{"formula": "T′-lanthanum copper oxide", "sg": "I4/mmm, #139", "xc": "DFT-r2SCAN", "maximum local magnetic moment [μ_B]": 0.48, "magnetization [T]": 0.00, "min(E_non-FM) − EFM [meV per magnetic atom]": -41, "experimental value": "La2CuO4 (Cmce): ordered moment = 0.5 μB (for Cu, approximate value)"}
{"formula": "RaFe2As2", "sg": "I4/mmm, #139", "xc": "DFT-r2SCAN", "maximum local magnetic moment [μ_B]": 2.94, "magnetization [T]": 0.00, "modulus of the electron spin polarization P(EF) [%]": 0.0, "min(E_non-FM) − EFM [meV per magnetic atom]": -301}
{"formula": "lithium metahafnate", "sg": "C2/c, #15", "xc": "DFT-PBE", "mean atomic volume [Å3/atom]": 10}
{"formula": "CaMgMn2Si2", "sg": "P4mm, #99", "xc": "DFT-r2SCAN", "volumetric mass density [g/cm^3]": 3.39, "decomposition energy (negative if stable) [meV atom⁻¹]": 58, "atomisation energy per atom [eV/atom]": 3.63, "density of states at the Fermi level [per eV per atom]": 0.22}
{"formula": "dibarium ferrite", "sg": "P4/mmm, #123", "xc": "DFT-r2SCAN", "maximum local magnetic moment [μ_B]": 3.55, "magnetization [T]": 0.00, "min(E_non-FM) − EFM [meV per magnetic atom]": -343.6, "experimental value": "BaFeO2.5 (monoclinic vacancy-ordered perovskite, P21/c): ordered moment = 4.2 μB (for Fe, 300 K, neutron powder diffraction)"}
{"formula": "Co2TiSi", "sg": "Fm-3m, #225", "xc": "DFT-r2SCAN", "mean atomic volume [Å3/atom]": 12}
{"formula": "MnFe6PtN2", "sg": "I4/mmm, #139", "xc": "DFT-r2SCAN", "volumetric mass density [g/cm^3]": 9.00, "decomposition energy (negative if stable) [meV atom⁻¹]": 32, "atomisation energy per atom [eV/atom]": 4.86, "density of states at the Fermi level [per eV per atom]": 0.43}
{"formula": "Mn4Ni5Be", "sg": "P4/mmm, #123", "xc": "DFT-r2SCAN", "magnetic moment per atom [μB per atom]": 0.0}